compound  symmetry  system  method  remark  net magnetic moment μ [μ_B/atom]  observed
AlB4Mn2W  Pmmm, No. 47  on the lattice of CrMn2AlB4  LDA  -  0.15  -
Cu3Ti  Pm-3m, No. 221  on the lattice of TiPd3  mBEEF  -  0.53  -
PrAgAl3  I4mm  +1.5% biaxial strain in the (100) plane  r2SCAN  -  0.48  -
Fe6InSb  P4/mmm  +3.6% biaxial strain in the (001) plane  LDA  -  1.57  -
Pb2RuTaO6  P4/mmm  -  r²SCAN+SOC  -  0.10  -
FeNi4Rh  Amm2, No. 38  -1% biaxial strain in the (001) plane  r2SCAN  -  1.12  -
CsMnBr3 (cesium manganese bromide)  P6_3/mmc, No. 194  -1% biaxial strain in the (0001) plane  HSE06  not the ground state  1.00  -
MnPt9Ta2  P4/mmm, No. 123  -  rSCAN  -  0.41  -
TiCr2AlC2 (chromium titanium aluminum carbide)  P6_3/mmc, No. 194  -  r²SCAN+rVV10  -  0.60  -
Ag2Cu3Ru  P3m1, No. 156  +1.2% biaxial strain in the (0001) plane  r2SCAN  doubtful  0.18  -
GdHS  P4/nmm, No. 129  at 4 GPa  WC  -  2.34  -
Fe3B (triiron boride)  I-42m, No. 121  -  r2SCAN  -  1.68  -
O6V2Y  P-31m, No. 162  -  PBEsol  -  0.11  -
MnB4 (manganese tetraboride)  Immm, No. 71  +1.5% shear strain between [001] and [100]  v2-sregTM  -  0.12  -
Mn3Co3Ni4  P3m1  -  PBEsol  -  0.55  -
MnFe2Pt2Pd5  P4/mmm  -  PBEsol  -  1.15  -
Fe3Ge2  R-3m, No. 166  spins up-up-down  PBEsol  doubtful  0.01  Fe1.5Ge (alloy, Ni2In type, P63/mmc): saturation moment per atom = 0.84 μB
BaNiO5Yb2  Immm, No. 71  +1.5% uniaxial strain along [001], other dimensions held  r2SCAN  4f moments left out  0.22  -
Ga2MnO8Sb  Cmmm, No. 65  at 10 GPa  HSEsol  -  0.17  -
Ag2MnO6Se  R3, No. 146  -  HSE06  -  0.30  -
Co5IrTi6  Immm, No. 71  +1% uniaxial strain along [010]  PBEsol  -  0.40  -
Co2Pd2GeSi  P4mm  -  r2SCAN  -  0.40  -
Au2CaMn  Fm-3m, No. 225  -  r2SCAN  -  1.14  -
AlFeMnV  F-43m, No. 216  -  MS-PBEl  doubtful  0.25  saturation moment per atom = 0.21 μB (quaternary Heusler with Fe/Mn disorder, 3 K, isothermal magnetization)